DFT results

We ran DFT (PBEsol) on rhombohedral yttrium orthoaluminate [R$\bar{3}$c] (+2.25% shear strain between [0001] and [1-100]) and found that its strain energy per atom is 1.884 meV atom⁻¹ and its shearing stress (τ) is 2.660 GPa. When tetragonal Pb$_{3}$S$_{2}$Te [I4/mmm] is calculated with DFT (PBE), the E$_{f}$ is -0.45 eV per atom. We ran DFT (r2SCAN) on hexagonal Y$_{2}$MnFeO$_{6}$ [P$\bar{6}$m2] (remark: not the ground state; doubtful: it includes the strain energy of another functional's geometry) and found that its E$_{f}$ is -2.87 eV per atom. We ran revTPSS on hexagonal Ca$_{2}$PBr [P$\bar{6}$m2] and found that its CBM effective mass is 0.30 m0. When TaMo [P4/nmm] is calculated with DFT (PBEsol) (remark: doubtful: it includes the strain energy of another functional's geometry), the E$_{f}$ is -0.12 eV per atom. We ran DFT (PBEsol) on orthorhombic HfTi$_{2}$VO$_{8}$ [Imm2] and found that its density of states within about 0.4 eV of the Fermi energy is 0.299 states/eV per atom, its DOS spin polarization near E$_{F}$ is 89.74 % and its highest spin moment of any atom is 0.888 Bohr magnetons. When half-Heusler TiCoSb [F-43m] (-1.2% biaxial strain in the (111) plane) is calculated with PBE0, the theoretical energy band gap is 2.04 eV. We ran DFT (PBEsol) on trigonal Co$_{2}$Ni$_{6}$Si$_{3}$Ge [P3m1] (at 10 GPa) and found that its lattice parameter a is 3.840 Å, its unit-cell parameter c is 9.695 Å, its crystallographic density D$_{x}$ is 8.410 g/cm3, its nearest-neighbor distance averaged over all atoms is 2.280 Å, its minimum first-shell distance around Si is 2.219 Å and its distance from silicon to the furthest atom in its first coordination sphere is 2.556 Å. When orthorhombic MgGaAlO$_{4}$ [Imma] (-1% biaxial strain in the (001) plane) is calculated with DFT (LDA), the theoretical energy band gap is 3.64 eV. When Cs2NiF6 [Fm-3m] is calculated with PW91, the CBM effective mass is 5.30 m0. When tetragonal lithium bromide [I4/mmm] (on the lattice of LiCl) is calculated with DFT (LDA) (remark: without LO-TO splitting), the maximum zone-center phonon frequency (no LO-TO splitting) is 396 1/cm. In experiments on LiBr (Fm-3m), the highest zone-centre phonon is 171 cm⁻¹ (film, 295 K, far-infrared transmission minimum). When an isolated sheet of ordered Hf$_{0.5}$Ti$_{0.5}$S$_{3}$ (-1% biaxial strain in its plane) is calculated with DFT (PBEsol), the nearest-neighbor distance averaged over all atoms is 2.294 Å, the z$_{max}$ − z$_{min}$ of the atomic positions is 5.786 Å, the minimum first-shell distance around Ti is 2.475 Å and the distance from titanium to the furthest atom in its first coordination sphere is 2.607 Å.